Within r2SCAN+D3(BJ), Ba₂SrRuO₆ (I4/m) ((001) plane strained biaxially by -1%) (remark: not the ground state) is found to have a calculated band gap E_g of 0.00 eV. Within DD-RSH-CAM, Ca2P2O7 (C2/m) is found to have a calculated band gap E_g of 9.67 eV. Measurements on Ca2P2O7 (phase not stated) find an optical gap of 8.3 eV. Within HISS, AgPt2Ga (I4/mmm) (on the lattice of MgPt2Ga) is found to have a calculated band gap E_g of 0.00 eV. Zr₂PtS₃Se₃ (P3m1) was studied in HISS, where its calculated band gap E_g equals 1.10 eV. Pt₄NiAu (P4/mmm) was studied in HSE06, where its calculated band gap E_g equals 0.00 eV. Within HSE06, Mg3ZnSi2 (Pn-3m) is found to have a calculated band gap E_g of 0.00 eV. Within SCAN, Ga₂AsSb (P3m1) is found to have a calculated band gap E_g of 0.00 eV. In the lab, GaAs0.5Sb0.5 (alloy, F-43m) shows a band gap of 0.81 eV. Within HSE06, lithium indium disulfide (I4/mcm) is found to have a calculated band gap E_g of 2.81 eV. Experiment gives LiInS2 (orthorhombic, Pna21) a band gap of 3.57 eV. SrCaSn₂O₆ (Imm2) was studied in LDA, where its calculated band gap E_g equals 2.09 eV. Ba₄N₂HBr (R3̄m) ((0001) plane strained biaxially by +0.75%) was studied in HSE06, where its calculated band gap E_g equals 1.99 eV. Within HSE06, CaYGaSi (Amm2) is found to have a calculated band gap E_g of 0.00 eV. Within r2SCAN+D3(BJ)-ATM, Sr₂AlAsO₆ (Fm3̄m) (+2% strain along the [111] axis, no transverse cell relaxation) is found to have a calculated band gap E_g of 2.04 eV. Al₂Ga₂PAs₃ (Pmm2) was studied in PBEsol, where its calculated band gap E_g equals 1.14 eV. Ti (P6/mmm) (-1.5% uniaxial strain along [0001]) was studied in PBEsol, where its calculated band gap E_g equals 0.00 eV. When unstrained Ti (P63/mmc) is measured, the band gap is 0 eV (a metal, no gap). CrB-type ScSi (Cmcm) (-2% uniaxial strain along [010]) was studied in AM05, where its calculated band gap E_g equals 0.00 eV. As measured, unstrained ScSi (Cmcm) has a band gap of 0 eV (metallic, no gap). Within DSH, TiGeO₄ (I4̄m2) is found to have a calculated band gap E_g of 5.14 eV.